Simulation summary

| formula | space group | case | functional | remark | result | measured |
|---|---|---|---|---|---|---|
| ordered AlP0.2As0.8 | Cm, No. 8 | neutral Al monovacancy (V_Al) (site 3 of 5), periodic cell with 30 atoms | DFT-PBE | - | calculated widest gap near the Fermi level 0.814 eV; calculated gap between filled and empty levels 0.000 eV | - |
| ordered BiSbS0.5Te2Se0.5 | Cm, No. 8 | - | rVV10 | doubtful: it includes the strain energy of another functional's geometry | energy of mixing from Bi2Sb2STe5 and Bi2Sb2SSe5 in the C2/m structure 1.119 meV/atom | - |
| anatase-type ZrO2 | I41/amd | (001) surface, 13.5 Å film | SCAN | doubtful: it includes the strain energy of another functional's geometry | surface energy 1.33 J/m2 | ZrO2 (monoclinic, P21/c): mean surface energy = 2.9 J/m² (surface enthalpy, hydrated surface, averaged over facets, calorimetry on nanoparticles) |
| ordered Hf0.5Ti0.5Si2 | P21/m, No. 11 | neutral Si monovacancy (V_Si) (site 2 of 4), periodic cell with 24 atoms | DFT-PBEsol | - | mean outward shift of the defect site's first shell of neighbours -0.012 Å; largest shift of a host atom 0.087 Å | - |
| WC-type niobium(III) nitride (11-20) surface | - | thickness t = 5.9 Å | DFT-PBE | doubtful: it includes the strain energy of another functional's geometry | surface energy 2.99 J/m2 | - |
| red copper oxide (Cu2O) | Pn-3m, No. 224 | - | DFT (r2SCAN) | - | shear modulus (Hill average) 7.35 GPa; Young's modulus (Hill average) 21.62 GPa; elastic constant C11 139.0 GPa; elastic constant C12 121.3 GPa; elastic constant C44 6.49 GPa; Poisson's ratio (Hill average) 0.472 | shear modulus = 10.35 GPa (Cu2O type, Hill average from single-crystal elastic constants, ultrasonic pulse), Young's modulus = 30.12 GPa (cuprite, 293 K), C11 = 121 GPa (cuprite, simple cubic, quoted earlier experiment), C12 = 108.6 GPa (cuprite, 293 K), C44 = 12.1 GPa (pulse-echo), Poisson's ratio = 0.455 (Cu2O type, Hill average from single-crystal elastic constants, ultrasonic pulse) |
| tin antimonide (SnSb) | I-4m2, No. 119 | (100) slab, thickness t = 11.9 Å | DFT-PBEsol | - | surface energy 0.39 J/m2 | - |
| ordered Sn0.5Si0.5O2 | I-4, No. 82 | F dopant on an O site (F_O), 12.5% F substitution | DFT-PBEsol | - | net spin moment of the cell 1 μB | - |
| AgNaCl2 | P4/mmm, No. 123 | - | PET-OMAD-S (machine-learned potential) | - | elastic constant C44 10.00 GPa | - |
| C15 Bi2Cs | - | neutral Cs monovacancy (V_Cs), periodic cell with 24 atoms | DFT (r2SCAN) | - | mean outward shift of the defect site's first shell of neighbours -0.109 Å; largest shift of a host atom 0.150 Å | - |
| Ge5Sn | P3m1, No. 156 | - | DFT-PBE | - | density of states within about 0.4 eV of the Fermi level 0.088 states/eV per atom | - |
| ordered PtGe0.25Si0.75 | Pm, No. 6 | As dopant on a Si site (As_Si) (site 2 of 3), 1 of 12 replaced | DFT-PBE | - | density of states within about 0.4 eV of the Fermi level 0.282 states/eV per atom | - |
| BPS2O2 | C2, No. 5 | - | MACE-MPA-0 (machine-learned potential) | - | formation energy -1.20 eV/atom | - |
| NiCoGeSi (100) surface | P21, No. 4 | thickness t = 4.6 Å | DFT-PBE | - | surface energy 0.94 J/m2 | - |
| beta-InSe | P63/mmc | sheet, 2 layers | HSE06@PBE | - | calculated band gap 1.65 eV | bulk InSe (P63/mmc): band gap = 1.34 eV (single crystal, 17 K, optical absorption edge) |
| TiZrHfN3 | P3m1, No. 156 | Pb dopant on a Hf site (Pb_Hf), 1 of 4 replaced | DFT (r2SCAN) | - | lattice constant a 3.218 Å; lattice constant c 7.733 Å; mean distance from the doped site to its 6 nearest neighbours 2.433 Å; change in volume per atom 4.386 % | - |
| Al2ScB5N8 | Cm, No. 8 | - | DFT-PBEsol | - | hole mass (harmonic mean over directions) 2.450 m_e | - |
| Cd2Pb3SeTe4 (11-20) surface | R-3m, No. 166 | thickness t = 6.6 Å | DFT-PBEsol | - | surface energy 0.43 J/m2 | - |
| W2Nb (001) surface | I4/mmm, No. 139 | thickness t = 14.5 Å | DFT-PBE | - | surface energy 4.30 J/m2 | - |
| WP | P-6m2 | neutral P interstitial, 36-atom cell, P-rich | PET-MAD-S 1.6 (machine-learned potential) | - | formation energy 5.42 eV | - |
| GeSc2Se2Te2 | Imm2 | - | hybrid DFT (HSE06) | - | calculated band gap 1.07 eV | - |
| Mg2Zr3O8 | P63mc | neutral Mg-on-Zr antisite, 26-atom cell | DFT (r2SCAN) | - | net spin moment of the cell 2 μB; largest spin moment on one atom 0.674 μB | - |
| PbZn | Pm-3m, No. 221 | - | RPBE | doubtful: it includes the strain energy of another functional's geometry | formation energy 0.16 eV/atom | - |
| lakargiite (calcium zirconium trioxide) | - | - | SevenNet-0 (machine-learned potential) | - | volume 13.3 Å³/atom | volume = 12.87 Å³/atom (diffraction) |